ordered Ge0.5Si2.5N4 [F-43m, cubic] by DFT-PBEsol => theoretical direct gap Eg,dir 3.468 eV
KU2Se6 [Immm, orthorhombic] by MS-B86bl => theoretical band-gap energy 0.00 eV
Tb2O2S [I4/mmm] by DFT-PBEsol => largest single-site spin moment (m_max) 5.800 Bohr magnetons [lab value: Tb2O2S (P-3m1): ordered moment 7.2 μB (single crystal, for Tb, 4.2 K, single-crystal neutron diffraction)]
YAu4Hg2 [I4/mmm, tetragonal] by MN12-L => theoretical band-gap energy 0.00 eV